First-principles data

Formula	Symmetry	observed	Theory	Remark	Result
rutile MgF2	P42/mnm	highest zone-centre phonon = 515 cm⁻¹ (polarized Raman scattering at room temperature)	GGA-PBEsol	without LO-TO splitting	highest optical phonon frequency at Γ 500 cm-1
V4O7	P-1	band gap = 0.15 eV	PBE+D3	-	calculated Eg 0.00 eV